First-principles data

[MACE-MPA-0 (machine-learned potential)] YCuW2O8 (P-1): lowest optical phonon frequency at Γ (imaginary shown as negative) = 56.82 cm-1
[DFT-PBEsol] CaSc3N (Pm-3m): lowest optical phonon frequency at Γ (imaginary shown as negative) = 167.7 cm-1
[DFT-r2SCAN] CaAl2SnO6 (R3): lowest optical phonon frequency at Γ (imaginary shown as negative) = 184.0 cm-1, mean electronic dielectric constant ε∞ = 3.632, zero-frequency electronic refractive index (directional average) = 1.906, Δn (ne − no) = -0.066
[MACE-MPA-0 (machine-learned potential)] AgGaTe2 (I-42d), -2.25% uniaxial strain along [110]: lowest optical phonon frequency at Γ (imaginary shown as negative) = 33.44 cm-1
[DFT-PBEsol] Pb6SSe3Te2 (Pmm2): lowest optical phonon frequency at Γ (imaginary shown as negative) = -56.03 cm-1
[DFT-PBEsol] tetragonal Pt2Si: lowest optical phonon frequency at Γ (imaginary shown as negative) = 137.4 cm-1, basal-plane ρe-ph at room temperature = 4.743 uOhm cm, ρph(300 K) along c = 3.373 uOhm cm, electron-phonon interaction constant lambda = 0.261, electronic MFP λe (T = 300 K) = 35.80 nm [measured: Pt2Si (I4/mmm): resistivity = 35.2 μΩ cm (film, 295 K, four-point probe)]
[PET-OMat-S+D3(BJ) (machine-learned potential)] Cd3ZnSTe3 (R3m), -1.5% biaxial strain in the (11-20) plane: lowest optical phonon frequency at Γ (imaginary shown as negative) = 19.30 cm-1
[DFT-r2SCAN] VSi2 (Fddd), on the lattice of TiSi2: lowest optical phonon frequency at Γ (imaginary shown as negative) = 168.1 cm-1
[DFT-r2SCAN] Cs2HgF5 (P4/mmm): lowest optical phonon frequency at Γ (imaginary shown as negative) = 42.08 cm-1
[DFT-HSE06] BaB2SiS6 (P1): lowest optical phonon frequency at Γ (imaginary shown as negative) = 79.00 cm-1
[PET-OMAD-S (machine-learned potential)] BeHg3S4 (I-42m): lowest optical phonon frequency at Γ (imaginary shown as negative) = 33.09 cm-1
[rVV10] ZnN6 (P2_1/c), +0.75% uniaxial strain along [010]: lowest optical phonon frequency at Γ (imaginary shown as negative) = 30.41 cm-1